Simulation summary

Formula & Space group & System & Method & Remark & Result & measured \\
\hline
kotulskite (PdTe) & P63/mmc & +0.75% shear strain between [1-100] and [0001] & v2-sregTM & - & density of states within about 0.2 eV of the Fermi level 0.494 states/eV per atom; mean Fermi velocity 5.715 10⁵ m/s & - \\
zincblende Si$_{0.5}$Ge$_{0.5}$ & - & - & r2SCAN & - & Poisson's ratio (Hill average) 0.198; Vickers hardness (empirical estimate) 9.709 GPa; longitudinal speed of sound in a polycrystal 6.591 km/s; transverse speed of sound in a polycrystal 4.047 km/s; elastic Debye temperature 479.7 K & - \\
ordered MgSe$_{0.5}$S$_{0.5}$ & P$\bar{4}$m2 & uniaxial ε_[100] = -3%, ε$_{⊥}$ = 0 & PBEsol & doubtful & hole mass (harmonic mean over directions) 0.570 m_e & - \\
Fe$_{4}$CoNi$_{15}$ & P4/mmm & - & MEAM (force field) & - & volume 11.2 Å³/atom & - \\
ScSe & P63/mmc & - & PET-OMat-S (machine-learned potential) & - & elastic constant C44 65.31 GPa; Poisson's ratio (Hill average) 0.285; longitudinal speed of sound in a polycrystal 5.282 km/s; transverse speed of sound in a polycrystal 2.899 km/s; elastic Debye temperature 348.4 K & - \\
MgMnSe$_{2}$ & P$\bar{4}$m2 & -1% equibiaxial strain in (001) & AM05 & - & mean electron mass 1.68 m_e & - \\
Pt$_{3}$Ni$_{3}$GeSi$_{5}$ & P4mm & - & optB86b-vdW & - & density of states within about 0.4 eV of the Fermi level 0.295 states/eV per atom & - \\
CoNiPt$_{2}$ & Pmmm & ordered Pmmm structure with 17% unlike-atom pairs & PET-OMat-S (machine-learned potential) & - & energy of formation -0.10 eV/atom & - \\
Ti5In4 & I4/mmm & - & r2SCAN & - & density of states within about 0.2 eV of the Fermi level 0.629 states/eV per atom & - \\
tetragonal PdF$_{2}$ & - & Pnnm starting model & HSE06 & - & density of states within about 0.2 eV of the Fermi level 0.216 states/eV per atom & - \\
vacancy-ordered double perovskite PtCs$_2$Cl$_6$ & Fm$\bar{3}$m, no. 225 & - & GLLB-SC & - & calculated band gap 3.59 eV & optical gap = 2.16 eV (powder) \\
RbKSc2Sb2O & I4mm & - & vdW-DF-C09 & doubtful: it includes the strain energy of another functional's geometry & energy of formation -1.51 eV/atom & - \\
ordered Sn$_{0.5}$Ge$_{0.5}$S$_{2}$ & P$\bar{4}$2c & - & r2SCAN & - & shear modulus (Hill average) 13.17 GPa; Young's modulus (Hill average) 34.25 GPa; elastic constant C11 46.37 GPa; elastic constant C12 8.37 GPa; elastic constant C13 28.98 GPa & - \\
Ta$_{2}$W$_{5}$ & C2/m & - & mBEEF & - & calculated band gap 0.00 eV & - \\
SiBiTe$_{3}$ & R$\bar{3}$ & - & MACE-MPA-0 (machine-learned potential) & doubtful: it includes the strain energy of another functional's geometry & energy of formation -0.22 eV/atom & - \\
C$_{4}$H$_{4}$O$_{2}$ & P2$_{1}$ & - & HSE06+D3 & - & mean electron mass 1.77 m_e & - \\